Rb2WS4 (Pnma): theory against experiment

### Volume
| source | value | notes |
|---|---|---|
| r2SCAN | 31.08 Å³/atom | calculated |
| r2SCAN+rVV10 | 29.77 Å³/atom | calculated |
| expt. | 29.87 Å³/atom | diffraction |